DFT results

(112̄0) AlGaMgO₄ surface in R3m, 7.9 Å thick film by PBE -> electron affinity (EA) 3.43 eV
(110) indium phosphide surface, 12.5 Å thick film by PBE+D3(BJ) -> electron affinity (EA) 4.06 eV; vs experiment: electron affinity = 4.4 eV ((110) face, derived from the photoelectric threshold)
GeBiSbTe₄ in R3m, nanosheet, layer count 2 by HSE06@PBE (remark: doubtful) -> electron affinity (EA) 4.07 eV
HfSSe in C2/m, nanosheet, layer count 2 by LDA -> electron affinity (EA) 5.39 eV
LaLuO3 in P3m1, (11-20) surface, 7.5 Å film by HSE06@PBE -> electron affinity (EA) 1.13 eV
Ge₂SiP₃ in Cm, nanosheet, 1-layer-thick film by LDA -> electron affinity (EA) 4.07 eV
(112̄0) ordered Cd₀.₅Hg₀.₅S₀.₅Te₀.₅ surface in P3m1, 8.7 Å thick film by HSE06 -> electron affinity (EA) 4.14 eV
(100) ordered Si₀.₅Ge₀.₂₅Sn₀.₂₅ surface in Pmma, hydrogen-terminated film, 8.0 Å thick by PBE -> electron affinity (EA) 3.83 eV